Computed values

crystal; symmetry; case; method; remark; result; measured
NaPO3; R-3c; -1.5% biaxial strain in the (0001) plane; r2SCAN; -; "unit-cell parameter a 5.259 angstrom; lattice constant c 16.34 angstrom; crystallographic density Dx 2.596 g/cm3; average nearest-neighbor distance 1.650 angstrom; shortest P–X distance (X in the first shell) 1.478 angstrom; d_max from P to its first coordination shell 1.478 angstrom"; unstrained NaPO3 (phase not stated): density = 2.476 g/cm³ (described as glassy mass)
MgMnSb2; P4/nmm, No. 129; -; PBEsol; -; "unit-cell parameter a 4.217 angstrom; lattice constant c 9.716 angstrom; crystallographic density Dx 6.205 g/cm3; average nearest-neighbor distance 2.839 angstrom"; -
LaBiAl2O6; P42/mcm; -1% biaxial strain in the (001) plane; r2SCAN; -; "unit-cell parameter a 5.269 angstrom; lattice constant c 7.688 angstrom; crystallographic density Dx 7.747 g/cm3; average nearest-neighbor distance 2.012 angstrom; shortest Bi–X distance (X in the first shell) 2.486 angstrom; d_max from Bi to its first coordination shell 2.881 angstrom"; -
1T-HfSe2; P-3m1, No. 164; biaxially strained by +3% in the (0001) plane; PBE+D3(BJ); -; "unit-cell parameter a 3.827 angstrom; lattice constant c 5.989 angstrom; crystallographic density Dx 7.354 g/cm3; average nearest-neighbor distance 2.692 angstrom; shortest Se–X distance (X in the first shell) 2.692 angstrom; d_max from Se to its first coordination shell 2.692 angstrom"; "unstrained HfSe2 (P-3m1): density = 7.46 g/cm³; unstrained HfSe2 (hexagonal, P-3m1): a = 3.75 Å"
Zn4S3O; Cm, No. 8; biaxially strained by +2.4% in the (010) plane; PBEsol; -; "unit-cell parameter a 13.78 angstrom; unit-cell parameter b 3.594 angstrom; lattice constant c 6.442 angstrom; crystallographic density Dx 4.393 g/cm3; average nearest-neighbor distance 2.171 angstrom; shortest O–X distance (X in the first shell) 2.040 angstrom"; -
CuAu-ordered Ga2PAs; P-4m2, No. 115; biaxially strained by +1.6% in the (001) plane; PBE; -; "unit-cell parameter a 4.040 angstrom; lattice constant c 5.551 angstrom; crystallographic density Dx 4.497 g/cm3; average nearest-neighbor distance 2.436 angstrom; shortest Ga–X distance (X in the first shell) 2.422 angstrom; d_max from Ga to its first coordination shell 2.480 angstrom"; -
TiCo; Pm-3m; -; PBEsol; -; "unit-cell parameter a 2.942 angstrom; crystallographic density Dx 6.965 g/cm3; average nearest-neighbor distance 2.548 angstrom"; a = 2.986 Å (powder, X-ray diffraction)
GeSiO4; Fmmm, No. 69; at 6 gigapascals; PBE; doubtful; "unit-cell parameter a 5.436 angstrom; average nearest-neighbor distance 1.644 angstrom"; -
BAl2N3; P3m1, No. 156; at 12 gigapascals; PBEsol; -; "unit-cell parameter a 2.889 angstrom; lattice constant c 7.108 angstrom; crystallographic density Dx 3.451 g/cm3; average nearest-neighbor distance 1.698 angstrom; shortest N–X distance (X in the first shell) 1.506 angstrom; d_max from N to its first coordination shell 1.856 angstrom"; -
Be15Zr6Ni8; Fm-3m; -; PBE; -; unit-cell parameter a 11.03 angstrom; a = 11.06 Å (G phase, Mg6Cu16Si7 type, nominal composition)
SnPtS4; P-3m1, No. 164; -; PBE+D3(BJ); -; "unit-cell parameter a 3.614 angstrom; lattice constant c 10.65 angstrom; crystallographic density Dx 6.091 g/cm3; average nearest-neighbor distance 2.485 angstrom"; -
AlBP2; P-6m2, No. 187; at 4.5 gigapascals; PBE+D3(BJ); -; "unit-cell parameter a 3.238 angstrom; lattice constant c 24.34 angstrom; crystallographic density Dx 2.997 g/cm3; average nearest-neighbor distance 2.090 angstrom; shortest P–X distance (X in the first shell) 1.870 angstrom; d_max from P to its first coordination shell 2.404 angstrom"; -
α-Si3N4; -; biaxially strained by -1.6% in the (0001) plane; PBEsol; -; "unit-cell parameter a 7.647 angstrom; lattice constant c 5.689 angstrom; crystallographic density Dx 3.235 g/cm3; average nearest-neighbor distance 1.720 angstrom; shortest Si–X distance (X in the first shell) 1.714 angstrom; d_max from Si to its first coordination shell 1.745 angstrom"; "unstrained Si3N4 (trigonal, P31c): density = 3.17 g/cm³; unstrained Si3N4 (α, P31c): a = 7.753, c = 5.618 Å (X-ray diffraction)"
OsTcO6; P4/mmm, No. 123; ε_[001] = +1.5%, uniaxial; PBEsol; -; "unit-cell parameter a 5.270 angstrom; lattice constant c 3.782 angstrom; crystallographic density Dx 6.072 g/cm3; average nearest-neighbor distance 1.870 angstrom; shortest Tc–X distance (X in the first shell) 1.865 angstrom; d_max from Tc to its first coordination shell 1.891 angstrom"; -
Si2Bi2O; I4/mmm, No. 139; at 2 gigapascals; PBE; -; "unit-cell parameter a 5.295 angstrom; lattice constant c 10.42 angstrom; crystallographic density Dx 5.571 g/cm3; average nearest-neighbor distance 2.110 angstrom; shortest O–X distance (X in the first shell) 1.637 angstrom; d_max from O to its first coordination shell 1.637 angstrom"; -
In2SeS; Pmn21, No. 31; -; PBEsol; -; "unit-cell parameter a 4.035 angstrom; unit-cell parameter b 10.87 angstrom; lattice constant c 4.428 angstrom; crystallographic density Dx 5.826 g/cm3; average nearest-neighbor distance 2.578 angstrom"; -